| compound | symmetry | method | V/N [A^3/atom] | experimental value |
|---|---|---|---|---|
| nickel oxide NiO | Fm-3m, No. 225 | DFT-PBEsol | 8.8 | volume 9.08 Å³/atom (diffraction) |